Formula; Space group; System; Theory; Remark; Result; experiment
tetragonal HfO8Zr3; I-42m, tetragonal; -; GLLB-SC; -; conduction-band effective mass 1.09 m0; -
monoclinic CdSb4(0 0 1) surface; P2_1/c, monoclinic; 9.1 Å thick film; PET-OMat-S (machine-learned potential); -; surface energy per unit area 0.3 J m-2; -
hexagonal CdS(11-20) surface; P6_3/mmc, hexagonal; 3.8 Å thick film; vdW-DF-cx; doubtful: it includes the strain energy of another functional's geometry; surface energy per unit area 0.4 J m-2; -
tetragonal MoTa2W2; I4mm, tetragonal; at a (001) biaxial strain of +3%; DFT-r2SCAN; -; electronic DOS in a window of about ±0.4 eV centered on the Fermi energy 0.564 states/eV per atom; -
orthorhombic Se2Zr(1 0 0) surface; Pca2_1, orthorhombic; 13.3 Å thick film; rSCAN; -; conduction band minimum below the vacuum level 3.2 eV; Se2Zr (P-3m1): electron affinity 5.02 eV ((001) face, photoemission threshold minus known band gap)
triclinic Ge2OS5Sn; P1, triclinic; -; HSE06@PBE; -; calculated band gap 2.6 eV; -
rhombohedral AlN2Sc(11-20) surface; R3m, rhombohedral; 6.6 Å thick film; DFT-r2SCAN; -; calculated band gap 2.4 eV; -
monoclinic BaCa3Hg4Sr2; Pm, monoclinic; -; MACE-MPA-0 (machine-learned potential); -; "GH 10.79 GPa; Young's modulus E in the Hill approximation 28.25 GPa; largest normal-mode wavenumber at the simulation cell's Brillouin-zone center 130.8 cm⁻¹; E_mix (ref. Sr3Ca3Hg4 and Ba3Ca3Hg4, both Amm2) 2.222 meV atom⁻¹"; -
triclinic ClO17Y12; P-1, triclinic; -; AM05; -; "calculated largest Eg near the Fermi energy 3.668 eV; calculated gap between the highest occupied and lowest unoccupied levels 0.000 eV"; -
ZnCr2O4; Fd-3m; -; DFT-r2SCAN; not the ground state; max. atomic spin moment ms 2.887 μ_B; -
YTaO4; P21; (100) surface, 15.3 Å film; DFT-r2SCAN; -; surface energy per unit area 1.3 J m-2; -
orthorhombic CLi; Immm, orthorhombic; -; DFT-HSE06; -; calculated lowest direct bandgap 4.589 eV; -